tistarite (titanium(III) oxide) | PBEsol | energy of formation: -3.00 eV per atom [experimental value: formation enthalpy -1521 kJ/mol (298 K, Kubaschewski thermochemical tables)]
Ba2Cu3O4Cl2 in I4/mmm | r2SCAN+U | spin moment of Cu: 0.68 μB [experimental value: ordered moment 0.58 μB (for Cu, 5 K, neutron powder diffraction)]